Simulation summary

## BaSr2Ru3O9 (P4/mmm)
DFT (PBEsol) results
V/N: 12 Å^3/atom

## Ta2MoCo9 (R-3m), +1.6% uniaxial strain along [0001]
DFT (PBEsol) results
V/N: 11 Å^3/atom

## wurtzite cadmium selenide, +2.4% (0001) biaxial strain
bond-order (force field) results
V/N: 28 Å^3/atom
measured: unstrained CdSe (P63mc): volume 28.05 Å³/atom (diffraction)

## ordered Ge0.5SiSn0.5C (Imm2), at p = 3 GPa
DFT-LDA results
V/N: 15 Å^3/atom

## In2O3 (indium(III) oxide) (P-3m1)
r2SCAN meta-GGA results
V/N: 12 Å^3/atom
measured: In2O3 (R-3c): volume 12.61 Å³/atom (diffraction)

## fluorite-type strontium chloride, +2% (001) biaxial strain
CHGNet 0.3.0 (machine-learned potential) results
V/N: 30 Å^3/atom
measured: unstrained SrCl2 (Fm-3m): volume 28.30 Å³/atom (diffraction)

## InGaAlP3 (Cm), uniaxially strained by -4.5% along [010]
r2SCAN meta-GGA results
V/N: 21 Å^3/atom

## ZrMoN2 (P-3m1), -1.5% (11-20) biaxial strain
r2SCAN+D3(BJ) results
V/N: 11 Å^3/atom

## CuHg3S4 (Pmm2), +1% (010) biaxial strain
DFT (PBEsol) results
V/N: 23 Å^3/atom

## Hg (elemental mercury) (P6/mmm)
DFT (PBE) results
remark: doubtful
V/N: 30 Å^3/atom
measured: Hg (P21/c): volume 45.13 Å³/atom (diffraction)

## Ge4OS3 (Pm)
DFT-LDA results
V/N: 18 Å^3/atom

## NaCrSe2 (R-3m), +3% biaxial strain in the (0001) plane
PW91 results
V/N: 22 Å^3/atom
measured: unstrained NaCrSe2 (R-3m): volume 20.50 Å³/atom (300 K, diffraction)

## ordered CdS0.75Se0.25 (P3m1), -1% (0001) biaxial strain
DFT (PBE) results
V/N: 27 Å^3/atom

## HfTaVN3 (P3m1)
PET-OMat-S (machine-learned potential) results
V/N: 10 Å^3/atom

## ordered Zr0.25Ti0.75O2 (Cm), +1.5% (010) biaxial strain
SevenNet-0+D3(BJ) (machine-learned potential) results
V/N: 13 Å^3/atom

## dhcp cobalt
MACE-MPA-0 (machine-learned potential) results
V/N: 11 Å^3/atom
measured: Co (Fm-3m): volume 11.17 Å³/atom (diffraction)

## In2GaAs3 (P6_3mc)
DFT (PBE) results
V/N: 28 Å^3/atom

## ordered In0.5Ga0.5Se0.5Te0.5 (P3m1)
PET-MAD-S 1.6 (machine-learned potential) results
V/N: 32 Å^3/atom

## Zr3Mo2AlN6 (P3m1), uniaxially strained by +1.5% along [0001]
PET-OMAD-S (machine-learned potential) results
V/N: 11 Å^3/atom

## Mg2Zn3S4Se (R3m)
DFT (PBEsol) results
V/N: 22 Å^3/atom

## NbW2 (I4/mmm), +1.6% (001) biaxial strain
DFT (PBE) results
V/N: 17 Å^3/atom

## YPtSb (F-43m), +2% biaxial strain in the (001) plane
PET-OMat-S (machine-learned potential) results
V/N: 25 Å^3/atom
measured: unstrained YPtSb (F-43m): volume 23.05 Å³/atom (diffraction)

## MgZn2O3 (Imm2)
DFT (PBEsol) results
V/N: 12 Å^3/atom

## Al5P2As3 (R3m)
r2SCAN meta-GGA results
V/N: 22 Å^3/atom

## HfTiSi2O8 (Immm)
RPBE results
V/N: 10 Å^3/atom

## Hg2ZnS3 (I-4m2)
Stillinger-Weber (force field) results
V/N: 23 Å^3/atom

## SnPtTe4 (P-3m1)
r2SCAN+rVV10 results
V/N: 28 Å^3/atom

## BaPbO3 (Imma), +1% uniaxial strain along [100]
DFT (PBEsol) results
V/N: 16 Å^3/atom
measured: unstrained BaPbO3 (Imma): volume 15.44 Å³/atom (diffraction)

## AuSbPBr (P3m1)
r2SCAN+D4 results
V/N: 26 Å^3/atom

## In6Se7 (P21/m), +0.8% biaxial strain in the (001) plane
r2SCAN meta-GGA results
V/N: 27 Å^3/atom
measured: unstrained In6Se7 (P21): volume 25.55 Å³/atom (diffraction)

## EuSn3 (Pm-3m)
r2SCAN meta-GGA results
remark: not the ground state
V/N: 27 Å^3/atom

## Ru2CoNiSi8 (R3m)
DFT (PBE) results
V/N: 14 Å^3/atom